Computed values

DFT-PBEsol predicts that CuBi (Fm-3m) has an a-axis lattice constant of 5.523 Å, a D_calc of 10.74 g/cm³ and an average nearest-neighbour interatomic distance of 2.761 Å. DFT-r2SCAN predicts that Na2 Nb1 O6 Ta1 (R3) has a conduction-band effective mass of 0.62 m_0. DFT-PBEsol gives As2 Ta1 W1 (Pmm2) a near-Fermi-level density of states (DOS, window half-width ≈ 0.2 eV) of 0.410 states/eV per atom and an average Fermi velocity of 4.419 10⁵ m/s. DFT (LDA) gives Pt3TeSSe4 (Cm) (at 3 GPa) a V/N of 19 Å3/atom. DFT-r2SCAN predicts that Na1 Pb1 (R-3m) has a D_calc of 6.618 g/cm³, an average nearest-neighbour interatomic distance of 3.356 Å, an a-axis lattice constant of 3.539 Å, a cell parameter along the c axis of 15.97 Å and a closest interatomic contact involving lead of 3.356 Å. DFT-PBE gives ordered Sc₀.₅Ga₀.₅N (P3m1) a bulk elastic modulus of 146 GPa. RPBE predicts that N2 Ta1 W1 (Pmm2) has an E_form of -0.5 eV/atom. DFT-PBEsol gives Nb3 Se6 V1 (P6₃22) (uniaxial [1-100] strain of +1.5%) a near-Fermi-level density of states (DOS, window half-width ≈ 0.4 eV) of 0.209 states/eV per atom, a spin polarization near EF of 61.89 %, a highest spin moment of any atom of 1.750 μB, a strain energy Es of 1.966 meV atom⁻¹ and a σ_uniaxial (tensile > 0) of 2.278 GPa. DFT-PBE gives Ti2SiGe (C2/m) (-1% biaxial strain in the (001) plane) a near-Fermi-level density of states (DOS, window half-width ≈ 0.2 eV) of 0.584 states/eV per atom, a strain energy Es of 1.968 meV atom⁻¹ and an avg. in-plane stress (+ = tension) of -1.968 GPa. DFT-PBEsol gives Na4 O8 S1 Se1 (F222) (uniaxial [100] strain of -1.2%) a conduction-band effective mass of 0.66 m_0. DFT-PBE predicts that C1 Si3 (P-4m2) (at 3 gigapascals) (remark: without LO-TO splitting) has a highest phonon wavenumber at q = 0 (without LO–TO splitting) of 628 cm^-1. DFT-PBEsol gives Mn3 Pt2 W3 (P-6m2) (biaxially strained by +3% in the (11-20) plane, cell otherwise fixed) a near-Fermi-level density of states (DOS, window half-width ≈ 0.2 eV) of 0.990 states/eV per atom, a strain energy Es of 45.78 meV atom⁻¹ and an avg. in-plane stress (+ = tension) of 16.78 GPa. DFT-PBEsol gives ordered In₀.₅Ga₀.₅N (P3m1) (uniaxial [1-100] strain of -1.5%) (remark: doubtful: the gap is so narrow that the bands may be crossed or inverted) a computed band gap Eg of 0.1 eV. In the lab, In0.5Ga0.5N (alloy, wurtzite, P63mc) shows a band gap of 1.75 eV (film, 295 K, optical absorption). DFT-PBE gives RuNiGe2 (P21/m) (+2.4% biaxial strain in the (001) plane) a computed band gap Eg of 0.0 eV. PW91 gives rock-salt ZrN a near-Fermi-level density of states (DOS, window half-width ≈ 0.2 eV) of 0.329 states/eV per atom and an average Fermi velocity of 10.29 10⁵ m/s. MACE-MPA-0 (machine-learned potential) predicts that Cl12 Fe1 Rb4 Sb1 (P4/mmm) (biaxially strained by -1% in the (001) plane) has a V/N of 31 Å3/atom.